DFT (PBE) gives VZrF<sub>6</sub> in Fm-3m, no. 225 a lattice constant a of 8.192 Å, a density of 3.095 g/cm³ and a mean distance to the nearest neighbour of 2.037 Å. In the lab, VZrF6 (Fm-3m) shows a = 8.121 Å (diffraction).

MACE-MPA-0 (machine-learned potential) gives Nb<sub>3</sub>TaSe<sub>8</sub> in P2/m, no. 10 (-0.75% [100] uniaxial strain) a volume of 22 Å³/atom.

DFT (PBE) gives RuWSi in F-43m, no. 216 (remark: doubtful) a density of states within about 0.2 eV of the Fermi level of 0.078 states/eV per atom.

PBE+D3(BJ) predicts that GeSiO<sub>4</sub> in Cmmm, no. 65 (+1% [001] uniaxial strain) has a computed smallest direct gap of 2.853 eV.

r2SCAN+D3(BJ) predicts that AlGa<sub>3</sub>N<sub>3</sub>P in P3m1, no. 156 (biaxial ε<sub>∥</sub> = +0.75%, (0001) plane) has a computed band gap of 0.0 eV.

rVV10 predicts that AlSc<sub>2</sub>N<sub>3</sub> in Immm, no. 71 (remark: doubtful: it includes the strain energy of another functional's geometry) has a formation energy of -1.7 eV/atom.

DFT-LDA predicts that Si<sub>2</sub>C<sub>3</sub> in I-4m2, no. 119 (-2.4% [001] uniaxial strain) has a volume of 9 Å³/atom.

GFN1-xTB (tight binding) gives WSSe in Pm, no. 6 (biaxial ε<sub>∥</sub> = -2.4%, (001) plane) a volume of 17 Å³/atom.

PET-OMat-S (machine-learned potential) predicts that TaVC2 in P-6m2 has a formation energy of -0.4 eV/atom.

LAK predicts that FeCaCO<sub>2</sub> in P4/mmm, no. 123 has a density of states within about 0.2 eV of the Fermi level of 0.187 states/eV per atom, a spin polarisation near the Fermi level of 38.22 % and a largest spin moment on one atom of 3.039 μB.

DFT (PBEsol) predicts that SiGe in R-3m (-0.5% biaxial strain in the (11-20) plane) has a lattice constant c of 19.08 Å, a density of 3.962 g/cm³, a mean distance to the nearest neighbour of 2.364 Å, a shortest distance from Si to its first shell of neighbours of 2.338 Å, a longest distance from Si to its first shell of neighbours of 2.395 Å and a strain normal to the (11-20) plane of 0.242 %.

RPBE predicts that CdPbSeTe in R3m, no. 160 (biaxial ε<sub>∥</sub> = -1.5%, (0001) plane) has a computed band gap of 0.2 eV.

DFT-LDA gives Tl2TeCl6 in Fm-3m (+2% uniaxial strain along [001]) an electron effective mass of 0.43 m_e.

DFT (PBEsol) gives ZnHgSSe in R3m, no. 160 ([0001] axis strained by +2%, remaining dimensions unchanged) (remark: doubtful: the gap is so narrow that the bands may be crossed or inverted) a computed smallest direct gap of 0.096 eV.

PET-OMat-S (machine-learned potential) gives Nb<sub>3</sub>TiO<sub>8</sub> in Immm, no. 71 (16 GPa) a volume of 11 Å³/atom.

HSE06@PBE predicts that Mg3SeTe2 in Imm2 has a computed band gap of 2.9 eV.

PET-OMat-S (machine-learned potential) predicts that GaBAsSb in Pmm2, no. 25 has an elastic Debye temperature of 324.8 K.

DFT (PBEsol) predicts that anatase (TiO<sub>2</sub>) has a computed smallest direct gap of 2.414 eV. When it is measured, the smallest direct gap is 3.5 eV (anatase).

PET-OMat-S (machine-learned potential) predicts that LiLaH<sub>2</sub>F<sub>2</sub> in R3m, no. 160 (8 GPa) has a volume of 11 Å³/atom.

DFT (PBE) gives AlMoCoTi in F-43m, no. 216 (with the lattice vectors of TiWMoAl) a mean distance to the nearest neighbour of 2.734 Å and a mean distance from the Co site to its 8 nearest neighbours of 2.734 Å.

HSE06@PBE gives AsGaAl<sub>2</sub>N<sub>4</sub> in Pm, no. 6 a computed smallest direct gap of 2.084 eV.

PBE+D3(BJ) predicts that Ga<sub>2</sub>In<sub>2</sub>SSe<sub>3</sub> in P3m1, no. 156 has a lowest optical phonon at the zone centre (negative if imaginary) of 19.84 cm⁻¹.

DFT (PBEsol) predicts that Zr<sub>2</sub>SrBa<sub>3</sub>O<sub>8</sub> in Amm2, no. 38 (-1.5% [001] uniaxial strain) (remark: doubtful) has a hole mass (harmonic mean over directions) of 1.737 m_e.

DFT (PBEsol) predicts that orthorhombic BaBr<sub>2</sub> (8 GPa) has a volume of 27 Å³/atom. In the lab, BaBr2 (Pnma) at ambient pressure shows a volume of 33.90 Å³/atom (diffraction).